Calculated properties

- willemite-II Si3N4 in I-43d, C substituting for N, 1 in 16: PBEsol+D3(BJ) (remark: doubtful: it includes the strain energy of another functional's geometry) substitution energy 3.9 eV
- LiAsSe2 in C2/m: MACE-MPA-0 (machine-learned potential) cell volume per atom 23 A^3/atom [experiment: LiAsSe2 (Cc): volume = 21.74 Å³/atom (100 K, diffraction)]
- Pb2SSe(100) surface in Pmn2_1, 8.6 Å film: HSE06 conduction band minimum below the vacuum level 3.3 eV
- delafossite silver aluminium oxide in R-3m, neutral vacancy on the silver sublattice, 28-atom cell, from the pure elements: PBE E_f 1.1 eV
- SnCuO2 in P4mm: PBE+D3 electronic density of states near the Fermi level (within about 0.2 eV) 0.318 states/eV per atom, mean magnitude of the group velocity on the Fermi surface 4.127 10⁵ m/s
- SnSi3 in P-4m2, gallium at the tin position, 1 in 8: mBJ calculated width of the largest electronic gap close to EF 0.704 eV, calculated gap between the highest occupied and lowest unoccupied levels 0.000 eV
- CdZnTe2 in R3m: PBE0@PBE calculated direct band gap 2.254 eV
- Co2PBr in P-6m2: r²SCAN (remark: doubtful) electronic density of states near the Fermi level (within about 0.4 eV) 0.503 states/eV per atom
- SnGe(110) surface in F-43m, 11.0 Å film, hydrogen-capped: PBE γ (relative to bulk and molecular H2) 0.416 J/m^2
- trigonal tellurium(10-11) surface, 14.8 Å film: HSE06 vacuum work function 4.7 eV [experiment: Te (P3121): work function = 4.7 eV (polycrystal, preferred literature value)]
- Ga2CdPdSr(110) surface in P4/nmm, 8.8 Å film: revPBE vacuum work function 3.0 eV
- scheelite hafnium germanate, antimony at the germanium position, 1 in 4: PBE (remark: doubtful) substitution energy 2.5 eV
- tantalum disilicide in P3_112, niobium at the tantalum position, 1 in 9: PBEsol electronic density of states near the Fermi level (within about 0.4 eV) 0.308 states/eV per atom
- hexagonal Gd2O3 in P-3m1, (0001) surface, 5.8 Å film: HSE06+D3(BJ) valence band maximum below the vacuum level 6.9 eV
- Al2CuCo(110) surface in P4/mmm, 8.2 Å film: vdW-DF-cx magnetic moment per atom 0.1 μB/atom
- stannic sulfide(110) surface in I-42d, 8.1 Å film: PBEsol average nearest-neighbor distance ⟨dNN⟩ 2.340 angstrom, slab thickness d between the centres of the outermost atoms 7.903 angstrom, minimum distance between any two atoms 2.210 angstrom
- MoRuN2 in Pnnm, (100) surface, 9.9 Å film: LDA vacuum work function 5.2 eV
- MoWSi4 in P2, neutral vacancy on the molybdenum sublattice (site 2 of 2), 36-atom cell, from the pure elements: PBE E_f 2.8 eV
- VZrSi(100) surface in P4/nmm, 7.4 Å film: PBE surface formation energy 2.5 J/m^2
- InAl2Sb3 in P1, neutral In vacancy (site 1 of 2), 24-atom cell, from the pure elements: PBE (remark: doubtful) E_f 2.3 eV
- MoTaC2 in P-6m2: PET-MAD-S 1.6 (machine-learned potential) (remark: without LO-TO splitting) maximum zone-center phonon frequency (no LO-TO splitting) 676 cm^-1
- AlGaN2 in Pmn2_1, arsenic at the nitrogen position (next to 1 Al and 3 Ga), 1 in 16: SCAN calculated width of the largest electronic gap close to EF 2.443 eV, calculated gap between the highest occupied and lowest unoccupied levels 2.443 eV
- niobium(IV) selenide in P6_3/mmc, ultrathin sheet, 1 layer: PBE (remark: doubtful: it includes the strain energy of another functional's geometry) formation energy from the elements -0.9 eV/atom
- AuCuTe(010) surface in Cmcm, 17.7 Å film: PBEsol average nearest-neighbor distance ⟨dNN⟩ 2.558 angstrom, slab thickness d between the centres of the outermost atoms 16.90 angstrom, minimum distance between any two atoms 2.477 angstrom
- InScO3 in R32: PBE (remark: doubtful: it includes the strain energy of another functional's geometry) formation energy from the elements -2.5 eV/atom
- WMoTe4 in Cm: PBE+D3(BJ) lowest Γ-point phonon frequency excluding acoustic modes (imaginary reported as negative) 72.47 cm^-1
- orthorhombic diantimony triselenide in Pnma, neutral vacancy on the selenium sublattice (2-fold site), 40-atom cell, Sb-rich: r2SCAN+D3(BJ) E_f 1.4 eV
- ZrHfO2STe in P2_1: MACE-MPA-0 (machine-learned potential) GH 28.73 GPa, Hill-averaged Young's modulus 79.36 GPa, maximum phonon frequency at Γ (simulation cell) 468.4 cm^-1, mixing energy relative to Zr2O2STe and Hf2O2STe in the P21 structure -4.246 meV/atom, Poisson's ratio from the Hill-averaged bulk and shear moduli 0.381, isotropic aggregate VP 4.434 km s⁻¹
- GaMn2Si(100) surface in Pmn2_1, 3.8 Å film: PBE vacuum work function 4.5 eV
- cadmium monoxide, (001) slab, about 12 Å thick, with Mg for the outermost Cd: PBEsol valence band maximum below the vacuum level 4.9 eV
- FeMnV2(110) surface in P4/mmm, 6.0 Å film: PBEsol average nearest-neighbor distance ⟨dNN⟩ 2.395 angstrom, slab thickness d between the centres of the outermost atoms 4.094 angstrom, minimum distance between any two atoms 2.332 angstrom
- Sr2TiSnO6 in I4/m, (100) surface, 8.5 Å film: WC valence band maximum below the vacuum level 6.0 eV